Ga$_{2}$AlN$_{3}$ (space group Cm) ([100] axis strained uniaxially by -1.5%) was studied in DFT-PBEsol, where its volume equals 11.0 Å³ per atom. Within DFT-PBEsol, YSc$_{2}$AlN$_{4}$ (space group C2) is found to have a density of 4.781 g/cm³, a mean distance to the nearest neighbour of 2.153 Å, a lattice constant a of 6.325 Å, a lattice constant b of 12.64 Å, a lattice constant c of 5.537 Å and a β of the conventional cell of 124.7 °. Pb$_{3}$ZrSn$_{2}$O$_{9}$ (space group Pmm2) ((001) biaxial strain, ε = -0.5%) was studied in DFT-PBEsol, where its calculated band gap equals 1.84 eV. Within DFT-PBEsol, fluorite CaF$_{2}$ (under biaxial strain of +2% in the (001) plane, other dimensions fixed) is found to have a lowest optical phonon at the zone centre (negative if imaginary) of 226.5 cm⁻¹. AlInGa₂Sb₄ (space group P4̄m2, no. 115) was studied in DFT-r2SCAN, where its calculated smallest direct gap equals 0.232 eV. Within DFT-PBEsol, ScTaFe2 (space group Fm-3m) (on the lattice of TiTaFe2) is found to have a largest spin moment on one atom of 0.000 μB, a Poisson's ratio (Hill average) of 0.313, a longitudinal speed of sound in a polycrystal of 6.022 km/s, a transverse speed of sound in a polycrystal of 3.142 km/s and an elastic Debye temperature of 443.5 K. RbVCrO₆ (space group Imma) was studied in PET-OMat-S (machine-learned potential), where its bulk modulus equals 117 GPa. Ba$_{4}$BiAsSb$_{2}$O$_{12}$ (space group I4/mmm) was studied in PBEsol+D3, where its density of states within about 0.4 eV of the Fermi level equals 0.075 states/eV per atom. chalcopyrite CuGaSe2 (space group I-42d) (+1% uniaxial strain along [110], other dimensions held) was studied in DFT-PBEsol, where its energy relative to the unstrained cell equals 0.791 meV/atom and its uniaxial stress, positive in tension equals 1.172 GPa. TiO$_{2}$ (space group Fd-3m) was studied in DFT-PBE, where its volume equals 24.6 Å³ per atom. Experiment gives TiO2 (P42/mnm) a volume of 10.38 Å³/atom (diffraction). Within AM05, RbKAg$_{2}$ (space group Fm-3m) (at 2 GPa) is found to have a volume of 30.4 Å³ per atom. WSe$_{2}$ (space group P6$_{3}$/mmc) (fixed WS$_{2}$ cell) was studied in r2SCAN+rVV10, where its mean electron effective mass equals 0.37 electron masses.